Computed values

[r2SCAN meta-GGA] C₅Hf₆N (C2/m): shear modulus = 206 GPa, Young's modulus = 485 GPa, Poisson ratio = 0.18, density = 12.8 g/cm³, hydrostatic bulk modulus = 253 GPa, universal anisotropy index = 0.00
[r2SCAN meta-GGA] Pt₆TaY (P4/mmm): shear modulus = 102 GPa, Young's modulus = 266 GPa, Poisson ratio = 0.30, density = 18.2 g/cm³, hydrostatic bulk modulus = 225 GPa, universal anisotropy index = 0.12
[r2SCAN meta-GGA] In₃PdPt₁₂ (P4/mmm): shear modulus = 61.1 GPa, Young's modulus = 168 GPa, Poisson ratio = 0.38, density = 18.2 g/cm³, hydrostatic bulk modulus = 226 GPa, universal anisotropy index = 0.32
[r2SCAN meta-GGA] B₂CrHf (Amm2): shear modulus = 182 GPa, Young's modulus = 435 GPa, Poisson ratio = 0.19, density = 9.97 g/cm³, hydrostatic bulk modulus = 237 GPa, universal anisotropy index = 0.21
[r2SCAN meta-GGA] NbOsSb (F-43m): shear modulus = 79.5 GPa, Young's modulus = 210 GPa, Poisson ratio = 0.32, density = 11.3 g/cm³, hydrostatic bulk modulus = 196 GPa, universal anisotropy index = 0.00
[r2SCAN meta-GGA] Al₂₀LaV₂ (Fd-3m): shear modulus = 67.3 GPa, Young's modulus = 164 GPa, Poisson ratio = 0.22, density = 3.41 g/cm³, hydrostatic bulk modulus = 98.1 GPa, universal anisotropy index = 0.03
[r2SCAN meta-GGA] Sb₂SiTi₄V (I4/mcm): shear modulus = 74.1 GPa, Young's modulus = 186 GPa, Poisson ratio = 0.26, density = 6.31 g/cm³, hydrostatic bulk modulus = 128 GPa, universal anisotropy index = 0.18
[r2SCAN meta-GGA] Ca₃In₄Pd₄ (Immm): shear modulus = 20.0 GPa, Young's modulus = 55.1 GPa, Poisson ratio = 0.38, density = 6.79 g/cm³, hydrostatic bulk modulus = 75.0 GPa, universal anisotropy index = 1.9
[r2SCAN meta-GGA] CuMgRh₆ (C2/m): shear modulus = 102 GPa, Young's modulus = 264 GPa, Poisson ratio = 0.30, density = 10.7 g/cm³, hydrostatic bulk modulus = 222 GPa, universal anisotropy index = 0.63
[r2SCAN meta-GGA] ordered Cu₂Ga₀.₅Al₀.₅ (C2/m): shear modulus = 44.0 GPa, Young's modulus = 120 GPa, Poisson ratio = 0.36, density = 7.84 g/cm³, hydrostatic bulk modulus = 144 GPa, universal anisotropy index = 9.5
[r2SCAN meta-GGA] CuPd₉Sn₂ (P4/mmm): shear modulus = 39.8 GPa, Young's modulus = 111 GPa, Poisson ratio = 0.39, density = 11.3 g/cm³, hydrostatic bulk modulus = 169 GPa, universal anisotropy index = 2.2
[r2SCAN meta-GGA] BiNdO₆Sr₂ (P2₁/c): shear modulus = 60.3 GPa, Young's modulus = 155 GPa, Poisson ratio = 0.29, density = 6.65 g/cm³, hydrostatic bulk modulus = 122 GPa, universal anisotropy index = 0.22
[r2SCAN meta-GGA] CaCoRu2B2 (Cmmm): shear modulus = 93.2 GPa, Young's modulus = 238 GPa, Poisson ratio = 0.28, density = 7.10 g/cm³, hydrostatic bulk modulus = 177 GPa, universal anisotropy index = 0.43
[r2SCAN meta-GGA] Ni₂RuSc₄ (R-3m): shear modulus = 45.9 GPa, Young's modulus = 119 GPa, Poisson ratio = 0.30, density = 5.33 g/cm³, hydrostatic bulk modulus = 96.7 GPa, universal anisotropy index = 1.0
[r2SCAN meta-GGA] Zr3PS3 (I4132): shear modulus = 60.1 GPa, Young's modulus = 146 GPa, Poisson ratio = 0.22, density = 4.70 g/cm³, hydrostatic bulk modulus = 85.6 GPa, universal anisotropy index = 0.70
[r2SCAN+rVV10] alpha-MnTe (P6₃/mmc): shear modulus = 26.8 GPa, Young's modulus = 69.5 GPa, Poisson ratio = 0.29, density = 6.31 g/cm³, hydrostatic bulk modulus = 56.5 GPa, universal anisotropy index = 0.01 [experimental value: density 6 g/cm³ (hexagonal, 298 K), bulk modulus 54 GPa; MnTe (F-43m): Young's modulus 34 GPa (film, nanoindentation on the)]